Calculated properties

## Cs₂F₃K [I4/mmm, tetragonal]
HSE06 results
calculated minimum vertical band gap: 4.650 eV

## CH₄ [C2/c, monoclinic], at 6 GPa
HISS results
calculated minimum vertical band gap: 10.75 eV

## ScCd3AlO6 [R3m]
GW (G₀W₀@PBEsol) results
calculated minimum vertical band gap: 1.857 eV

## MgN₂Ti [R3̄m, rhombohedral]
TM results
calculated minimum vertical band gap: 1.531 eV

## ordered W₀.₇₅Mo₀.₂₅S₀.₇₅Se₁.₂₅ [P3m1, trigonal], at 3 GPa
r²SCAN0 results
calculated minimum vertical band gap: 2.014 eV

## AlIn₃N₆Sc₂ [P3m1, trigonal]
PBEsol results
calculated minimum vertical band gap: 1.684 eV

## AsGaS₄ [I4̄, tetragonal]
HSE06 results
calculated minimum vertical band gap: 3.261 eV

## alpha-B [R3̄m, rhombohedral], +2.4% biaxial strain in the (0001) plane, other dimensions held
HISS results
calculated minimum vertical band gap: 3.195 eV
experiment: B (amorphous): smallest direct gap 1.38 eV (film, from spectral dependence of imaginary permittivity, optical constants)

## LaNa₃O₃ [Pm3̄m, cubic]
HSE06 results
calculated minimum vertical band gap: 2.341 eV

## Mg₅O₆Zn [P4/mmm, tetragonal], +3% biaxial strain in the (001) plane, other dimensions held
RS-DDH results
calculated minimum vertical band gap: 6.015 eV

## Cd₂O₃Sr [Immm, orthorhombic]
AK13 results
calculated minimum vertical band gap: 1.774 eV

## IrSiTa [F4̄3m, cubic], -0.75% biaxial strain in the (001) plane
PBEsol results
calculated minimum vertical band gap: 1.307 eV

## K2TeCl4 [I4/mmm]
HSE06 results
calculated minimum vertical band gap: 3.127 eV
hole eff. mass (directional harmonic avg.): 2.874 mₑ

## BaCl₅La [C2/c, monoclinic]
HSE06 results
calculated minimum vertical band gap: 5.684 eV

## BaSr5SO3Te2 [Cm]
DD-r²SCANH+SOC results
calculated minimum vertical band gap: 2.644 eV

## GaInS₃ [Cmc2₁, orthorhombic], +1.5% biaxial strain in the (010) plane
rVV10 results
calculated minimum vertical band gap: 1.145 eV
experiment: unstrained GaInS3 (P61): band gap 2.73 eV (imaging spectroscopic ellipsometry)

## ceria (CeO2) [Fm-3m], +1.5% uniaxial strain along [001], other dimensions held
PBEsol results
calculated minimum vertical band gap: 1.998 eV
experiment: unstrained CeO2 (cubic fluorite, Fm-3m): smallest direct gap 3.27 eV (powder, UV-vis absorption)

## Ga₂SeSi [I4̄2d, tetragonal], +0.5% biaxial strain in the (100) plane
HSE06 results
calculated minimum vertical band gap: 1.782 eV

## CGe₂N₄ [Aea2, orthorhombic], on the lattice of Si2CN4
optB88-vdW results
calculated minimum vertical band gap: 3.561 eV

## AsClTe [P6₃mc, hexagonal], -2.4% uniaxial strain along [1-100]
r²SCAN+rVV10 results
calculated minimum vertical band gap: 1.479 eV

## Al3PAs2 [P3m1], +2% uniaxial strain along [1-100], other dimensions held
r2SCAN results
calculated minimum vertical band gap: 2.534 eV

## Al₂As₂InSb [P3m1, trigonal]
r²SCAN0 results
calculated minimum vertical band gap: 1.924 eV

## CdHgS2 [P3m1], -1.2% biaxial strain in the (0001) plane
HSE06@PBE results
calculated minimum vertical band gap: 1.141 eV

## ordered Mg₀.₁₂₅Hg₀.₂₅Zn₀.₆₂₅Te [P3m1, trigonal]
HSE06 results
calculated minimum vertical band gap: 1.157 eV